Q: What does Stillinger-Weber (force field) give for a sheet of MoS2 (remark: without LO-TO splitting)?
A: The highest-frequency Γ mode without LO–TO splitting is 506 1/cm.

Task: estimate the MACE-MPA-0+D3(BJ) (machine-learned potential) result for ordered KHgAs$_{0.5}$Sb$_{0.5}$ (P$\bar{6}$m2, No. 187) (remark: without LO-TO splitting).
Answer: highest-frequency Γ mode without LO–TO splitting 165 1/cm

Experimentally, In0.5Ga0.5P (alloy, F-43m) has a highest zone-centre phonon of 372 cm⁻¹ (infrared transmission).
Task: estimate the PET-OMAD-S (machine-learned potential) result for CuPt-ordered In$_{0.5}$Ga$_{0.5}$P (R3m, No. 160) (remark: without LO-TO splitting).
Answer: highest-frequency Γ mode without LO–TO splitting 344 1/cm

Task: estimate the AM05 result for TaNiSi (F$\bar{4}$3m, No. 216) (remark: without LO-TO splitting).
Answer: highest-frequency Γ mode without LO–TO splitting 319 1/cm

Q: What does r²SCAN give for vanadium(III) nitride (VN) (P6$_3$mc, No. 186) (remark: without LO-TO splitting)?
A: The highest-frequency Γ mode without LO–TO splitting is 643 1/cm.

Q: What does GFN1-xTB (tight binding) give for ordered CuCl$_{0.5}$Br$_{0.5}$ (Amm2, No. 38) (remark: doubtful: it relaxed to a cell whose proportions differ from the given one's by over 8%; without LO-TO splitting)?
A: The highest-frequency Γ mode without LO–TO splitting is 205 1/cm.

Q: What does PW91 give for half-Heusler TiNiGe (remark: without LO-TO splitting)?
A: The highest-frequency Γ mode without LO–TO splitting is 273 1/cm.

Task: estimate the GGA-PBEsol result for TiSiN$_2$O (Cc, No. 9) (remark: without LO-TO splitting).
Answer: highest-frequency Γ mode without LO–TO splitting 947 1/cm

Q: What does GGA-PBE give for B2 cobalt monoaluminide (Pm$\bar{3}$m, No. 221) ((110)-plane biaxial strain: +0.5%) (remark: without LO-TO splitting)?
A: The highest-frequency Γ mode without LO–TO splitting is 328 1/cm.

Q: What does GGA-PBE give for a two-dimensional crystal of ZrAsBr (remark: without LO-TO splitting)?
A: The highest-frequency Γ mode without LO–TO splitting is 254 1/cm.

Q: What does r²SCAN give for MgLi2 (Fd-3m) (remark: without LO-TO splitting)?
A: The highest-frequency Γ mode without LO–TO splitting is 501 1/cm.

Task: estimate the GGA-PBEsol result for In$_6$AlP$_3$Sb$_4$ (R3m, No. 160) (remark: without LO-TO splitting).
Answer: highest-frequency Γ mode without LO–TO splitting 316 1/cm

Q: What does RPBE give for GaAlBi2 (P-4m2) (remark: without LO-TO splitting)?
A: The highest-frequency Γ mode without LO–TO splitting is 271 1/cm.

Q: What does MACE-MPA-0 (machine-learned potential) give for LiMgGa$_2$Ge$_2$ (P3m1, No. 156) (remark: without LO-TO splitting)?
A: The highest-frequency Γ mode without LO–TO splitting is 208 1/cm.

Q: What does PBE+D3(BJ)+SOC give for a two-dimensional crystal of indium(II) telluride (InTe) (constrained to the InSe lattice) (remark: without LO-TO splitting)?
A: The highest-frequency Γ mode without LO–TO splitting is 221 1/cm.

When TiO2 (P42/mnm) is measured, the highest zone-centre phonon is 826 cm⁻¹ (rutile, Raman).
Q: What does GGA-PBE give for rutile titanium(IV) oxide (remark: without LO-TO splitting)?
A: The highest-frequency Γ mode without LO–TO splitting is 769 1/cm.

Q: What does MACE-MPA-0 (machine-learned potential) give for ordered Cd$_{0.2}$Zn$_{0.8}$O (Imm2, No. 44) (remark: without LO-TO splitting)?
A: The highest-frequency Γ mode without LO–TO splitting is 511 1/cm.

Task: estimate the GGA-PBE result for tetragonal lanthanum carbide (under an applied pressure of 6 GPa) (remark: without LO-TO splitting).
Answer: highest-frequency Γ mode without LO–TO splitting 1660 1/cm

Task: estimate the PET-OMat-S (machine-learned potential) result for Ta$_3$Ge$_5$ (Pmmm, No. 47) (remark: without LO-TO splitting).
Answer: highest-frequency Γ mode without LO–TO splitting 260 1/cm

Task: estimate the GGA-PBE result for a two-dimensional crystal of GeSSe (constrained to the SnSSe lattice) (remark: without LO-TO splitting).
Answer: highest-frequency Γ mode without LO–TO splitting 314 1/cm

Q: What does r²SCAN give for In2GaPSb2 (I-4m2) (+2% uniaxial strain along [001]) (remark: without LO-TO splitting)?
A: The highest-frequency Γ mode without LO–TO splitting is 288 1/cm.

Task: estimate the PBE+D3(BJ) result for LiMgAs (Pnma, No. 62) (remark: doubtful; without LO-TO splitting).
Answer: highest-frequency Γ mode without LO–TO splitting 430 1/cm

Task: estimate the r²SCAN result for FePt2Ni (P4/mmm) (remark: without LO-TO splitting).
Answer: highest-frequency Γ mode without LO–TO splitting 230 1/cm

Q: What does PBE+D3(BJ) give for SrHgPBr (Pmm2) (remark: without LO-TO splitting)?
A: The highest-frequency Γ mode without LO–TO splitting is 330 1/cm.

Q: What does GFN1-xTB (tight binding) give for ordered Si$_{0.5}$Sn$_{0.5}$ (P$\bar{3}$m1, No. 164) (remark: without LO-TO splitting)?
A: The highest-frequency Γ mode without LO–TO splitting is 411 1/cm.

Q: What does SevenNet-l3i5 (machine-learned potential) give for C1b MnNiSb (remark: without LO-TO splitting)?
A: The highest-frequency Γ mode without LO–TO splitting is 206 1/cm.

Q: What does GGA-PBE give for AlCu (P$\bar{6}$m2, No. 187) (-1% axial strain in the [1$\bar{1}$00] direction) (remark: without LO-TO splitting)?
A: The highest-frequency Γ mode without LO–TO splitting is 302 1/cm.

Q: What does revPBE give for tripotassium phosphide (K$_3$P) (P6$_3$/mmc, No. 194) (remark: without LO-TO splitting)?
A: The highest-frequency Γ mode without LO–TO splitting is 167 1/cm.

Q: What does r²SCAN give for Al$_2$NP (P3m1, No. 156) (remark: without LO-TO splitting)?
A: The highest-frequency Γ mode without LO–TO splitting is 753 1/cm.

Q: What does PET-OMat-S (machine-learned potential) give for Fe$_4$CoPt$_5$ (P4/mmm, No. 123) (remark: without LO-TO splitting)?
A: The highest-frequency Γ mode without LO–TO splitting is 291 1/cm.

Task: estimate the SevenNet-0 (machine-learned potential) result for IrCu (P-6m2) (remark: without LO-TO splitting).
Answer: highest-frequency Γ mode without LO–TO splitting 214 1/cm

Task: estimate the PET-OMat-S (machine-learned potential) result for ZrSi$_5$C$_4$Ge$_2$ (Pmm2, No. 25) (remark: without LO-TO splitting).
Answer: highest-frequency Γ mode without LO–TO splitting 713 1/cm